When S substituting for I (site 2 of 2) in beta-BiI in C2/m (1 in 12) is calculated with HSE06, the calculated widest gap near the Fermi level is 0.612 eV, the calculated gap between filled and empty levels is 0.000 eV and the largest spin moment on one atom is 0.131 μB. Experiment gives BiI (C2/m) a band gap of 0.12 eV (at 316 K, by angle-resolved photoemission, on a single crystal).
When wurtzite zinc(II) sulfide is calculated with r2SCAN+SOC, the calculated widest gap near the Fermi level is 2.619 eV and the calculated gap between filled and empty levels is 2.619 eV. As measured, ZnS (P63mc) has a band gap of 3.87 eV.
We ran mBJ on normal spinel Zn2SnO4 in Fd-3m (remark: doubtful) and found that its calculated widest gap near the Fermi level is 2.101 eV.
We ran r2SCAN+D3(BJ) on a neutral vacancy on the Cl sublattice in AsCa3Cl3 in Pm-3m (28-atom cell) and found that its calculated widest gap near the Fermi level is 1.238 eV and its calculated gap between filled and empty levels is 0.843 eV.
When Bi incorporated on the Ca sublattice in B1 calcium selenide (1 in 16) is calculated with LDA, the calculated widest gap near the Fermi level is 1.958 eV and the calculated gap between filled and empty levels is 0.000 eV. Experimentally, undoped CaSe (NaCl type, Fm-3m) has a band gap of 3.85 eV (single crystal, 2 K, indirect, X conduction band to Gamma valence band).
When N incorporated on the O sublattice in AlLa2O6Y in R-3 (16.7% N) is calculated with PBE0@PBE, the calculated widest gap near the Fermi level is 3.119 eV, the calculated gap between filled and empty levels is 2.078 eV, the net spin moment of the cell is 1 μB and the largest spin moment on one atom is 0.269 μB.
When Ge2N8Si3Sn in C2/m is calculated with HSEsol, the calculated widest gap near the Fermi level is 2.448 eV and the calculated gap between filled and empty levels is 2.448 eV.
When BaSr2Ti3O9 in P4/mmm is calculated with PBE, the calculated widest gap near the Fermi level is 1.713 eV and the calculated gap between filled and empty levels is 1.713 eV.
We ran PBE+D3(BJ) on Al substituting for Si in stishovite (SiO2) in P42/mnm (1 in 8) and found that its calculated widest gap near the Fermi level is 5.608 eV and its calculated gap between filled and empty levels is 0.000 eV. Measurements on undoped SiO2 (P42/mnm) find an optical gap of 8.75 eV (single crystal, 290 K, optical absorption threshold).
When Al incorporated on the In sublattice in Ga3InSe4 in P3m1 (1 in 4) is calculated with LAK, the calculated widest gap near the Fermi level is 1.633 eV and the calculated gap between filled and empty levels is 1.633 eV.
We ran PBEsol+D3(BJ) on a neutral vacancy on the Ga sublattice (site 3 of 4) in AlAsGa4P4 in Cm (30-atom cell) and found that its calculated widest gap near the Fermi level is 1.344 eV and its calculated gap between filled and empty levels is 0.000 eV.
When Ba incorporated on the Rb sublattice in BrIKRb in P4/mmm (12.5% Ba) is calculated with PBE+D3, the calculated widest gap near the Fermi level is 3.743 eV and the calculated gap between filled and empty levels is 0.000 eV.
We ran PBEsol on a neutral vacancy on the Ta sublattice in cubic potassium tantalum oxide (40-atom cell) and found that its calculated widest gap near the Fermi level is 1.676 eV and its calculated gap between filled and empty levels is 0.000 eV. Experiment gives undoped KTaO3 (perovskite, Pm-3m) a band gap of 3.6 eV.
We ran PBE0@PBE on N substituting for O in ZrO2 in Ccce (under -3.6% of biaxial strain in the (110) plane, 1 in 16) and found that its calculated widest gap near the Fermi level is 2.966 eV, its calculated gap between filled and empty levels is 2.447 eV, its net spin moment of the cell is 1 μB and its largest spin moment on one atom is 0.225 μB. In the lab, undoped ZrO2 (phase not stated) shows a band gap of 5.8 eV.
When Al3Ga4Sb7 in Cm is calculated with PBEsol, the calculated widest gap near the Fermi level is 0.349 eV and the calculated gap between filled and empty levels is 0.349 eV.
We ran PBEsol+D3 on a two-dimensional structure of SnS2 (tin(IV) sulfide) and found that its calculated widest gap near the Fermi level is 1.450 eV and its calculated gap between filled and empty levels is 1.450 eV.